DFT results

Experiment gives FeBr2 (P-3m1) an ordered moment of 4.2 μB (for Fe, 4.2 K) and a saturation moment per atom of 1.416 μB (in a saturating field, 4.2 K, magnetization above the metamagnetic transition at 3.15 T). FeBr₂ (ferrous bromide) in Pnma was studied in r2SCAN+U+rVV10, where its largest atomic moment equals 3.62 μB, its magnetisation equals 0.00 T and its lead of parallel spins over the best other order equals -21 meV per magnetic atom.
Be₂MoI₂Cl₅ in Pc was studied in r2SCAN+U, where its largest atomic moment equals 2.16 μB, its magnetisation equals 0.00 T and its lead of parallel spins over the best other order equals -104 meV per magnetic atom.
When MnBi (P63/mmc) is measured, the ordered moment is 3.5 μB (single crystal, for Mn, 300 K, single-crystal neutron diffraction) and the saturation magnetisation is 0.779 T (298 K). Within r2SCAN+rVV10, MnBi in P4/nmm is found to have a largest atomic moment of 4.21 μB, a magnetisation of 0.82 T, a size of the spin polarisation at Fermi level of 100 % and a lead of parallel spins over the best other order of 10 meV per magnetic atom.
MnSiN₂ (manganese silicon nitride) in Pna2₁ was studied in r²SCAN, where its largest atomic moment equals 3.86 μB, its magnetisation equals 0.00 T and its lead of parallel spins over the best other order equals -264 meV per magnetic atom.
ThFe2CAs in Cmcm was studied in r²SCAN, where its largest atomic moment equals 2.41 μB, its magnetisation equals 0.00 T, its size of the spin polarisation at Fermi level equals 0.0 % and its lead of parallel spins over the best other order equals -131 meV per magnetic atom.
Measurements on LaCo2P2 (I4/mmm) find an ordered moment of 0.4 μB (tetragonal, for Co) and a saturation moment per atom of 0.16 μB. Within GGA-PBE, ThCr2Si2-type LaCo₂P₂ is found to have a largest atomic moment of 0.44 μB, a magnetisation of 0.13 T, a size of the spin polarisation at Fermi level of 37 % and a lead of parallel spins over the best other order of 0.0 meV per magnetic atom.
Within r²SCAN, LiLa₂FeO₆ in C2/m is found to have a largest atomic moment of 2.37 μB, a magnetisation of 0.00 T and a lead of parallel spins over the best other order of -12.5 meV per magnetic atom.
Mn2Rh3As in P-3m1 was studied in r²SCAN, where its largest atomic moment equals 3.93 μB, its magnetisation equals 1.39 T, its size of the spin polarisation at Fermi level equals 99 % and its lead of parallel spins over the best other order equals 52 meV per magnetic atom.